| Crystal | Space group | System | Theory | Remark | Result | experiment |
|---|---|---|---|---|---|---|
| Al3Ta5 | Cmmm | titanium at the tantalum position (Ti_Ta) (site 1 of 3), 1/20 substitution | r2SCAN | - | unit-cell edge length a 8.549 Å; b 8.664 Å; unit-cell parameter c 3.666 Å; average nearest-neighbor distance at the 12-coordinate dopant site 2.902 Å; per-atom volume change ΔV/V0 -0.242 % | - |
| ClLuMoO4 | P-1 | - | HSE06 | - | average volume per atom 16.9 Å³ per atom | - |
| La2Pt3Sn | P63/mmc | Sb substituting for Sn, 1 in 6 | r2SCAN+SOC | - | DOS within ~0.4 eV of EF 0.636 states/eV per atom | - |
| Ag3Al4CuPt2Rh2Ti4 | I-42m | - | HISS+SOC | doubtful: it includes the strain energy of another functional's geometry | energy relative to the composition-weighted average of Ti2RhPtCu2Al2 and Ti2RhPtAg2Al2 in their P-4m2 forms 4.126 meV per atom | - |
| Ni8P | I4/mmm | cobalt at the nickel position (Co_Ni) (next to 11 Ni and 1 P), 1/24 substitution | r2SCAN+rVV10 | doubtful: it includes the strain energy of another functional's geometry | substitution energy E_sub 0.12 eV | - |
| Cu3Nb2O8 | P-1 | fluorine at the oxygen position (F_O) (site 4 of 4), 1/16 substitution | r2SCAN | not the ground state | total spin moment ms of the cell 5 μB; max. atomic spin moment ms 0.667 μB | - |
| MgNi4P2 | R-3m | - | PBEsol | - | average volume per atom 12.4 Å³ per atom | - |
| iron disilicide(110) | Fm-3m | film thickness 5.7 Å | r2SCAN | - | work function Φ 4.84 eV | FeSi2 (Cmce): work function = 4.7 eV (film, ultraviolet photoelectron spectroscopy) |
| FeScSi(100) | P4/nmm | film thickness 9.7 Å | PET-OMat-S (machine-learned potential) | - | surface energy γ 1.93 J/m^2 | - |
| titanium orthosilicate | I4_1md | - | rigid-ion Morse (force field) | - | highest zone-center phonon frequency of the computed cell 982.6 cm^-1 | - |
| AuRbSe(100) | Cmcm | film thickness 13.5 Å | HSE06 | - | VBM depth below vacuum 4.85 eV | - |
| O4V2Zn | I4_1/amd | gold at the vanadium position (Au_V), 1/8 substitution | r2SCAN | not the ground state | unit-cell edge length a 5.998 Å; unit-cell parameter c 8.434 Å; average nearest-neighbor distance at the 6-coordinate dopant site 2.413 Å; per-atom volume change ΔV/V0 3.152 % | - |
| B4HfZr(11-20) | P6/mmm | film thickness 4.7 Å | MACE-MPA-0 (machine-learned potential) | - | surface energy γ 3.04 J/m^2 | - |
| RhTa(001) | P2/m | film thickness 11.3 Å | HSE06 | - | work function Φ 4.50 eV | - |
| AlVO4 | C2/m | (001) surface, 18.1 Å film | PBEsol | - | surface energy γ 0.56 J/m^2 | - |
| Hf2IrCo2 | P4/mbm | (101) surface, 9.1 Å film | optB86b-vdW | doubtful: it includes the strain energy of another functional's geometry | surface energy γ 2.45 J/m^2 | - |
| AlZn3 | P4/mmm | nickel at the zinc position (Ni_Zn) (next to 4 Al and 8 Zn), 1/24 substitution | r2SCAN | - | unit-cell edge length a 2.761 Å; unit-cell parameter c 7.656 Å; average nearest-neighbor distance at the 12-coordinate dopant site 2.690 Å; per-atom volume change ΔV/V0 -1.633 % | - |
| CrMo3 | Pm-3n | neutral molybdenum vacancy (V_Mo), 32-atom simulation cell, Mo-rich chemical potentials | PBEsol | - | defect formation enthalpy ΔHf 3.56 eV | - |
| CaHf2Ir2 | I4/mmm | zirconium at the hafnium position (Zr_Hf), 1/10 substitution | HSE06 | - | DOS within ~0.4 eV of EF 0.505 states/eV per atom | - |
| HgNa2Se2(110) | I4/mmm | film thickness 9.0 Å | HSE06 | - | calculated band gap 2.33 eV | - |
| Ni2PdSi2 | P4/mbm | - | PET-OMat-S (machine-learned potential) | - | ΔHf -0.52 eV per atom | - |
| Cd2HgSSe2(11-20) | P3m1 | film thickness 10.6 Å | r2SCAN+SOC | doubtful: it includes the strain energy of another functional's geometry | surface energy γ 0.32 J/m^2 | - |
| CoNbTe2 | Cmce | 2D slab, 2L | LDA | - | calculated band gap 0.00 eV | - |
| Sr3SiO | Pnma | (001) surface, 14.1 Å film | BLYP | doubtful: the gap is so narrow that the bands may be crossed or inverted | calculated band gap 0.05 eV | Sr3SiO (Pnma): optical gap = 0.84 eV (from a Tauc plot for a direct gap, at room temperature, by diffuse reflectance, on a pressed powder) |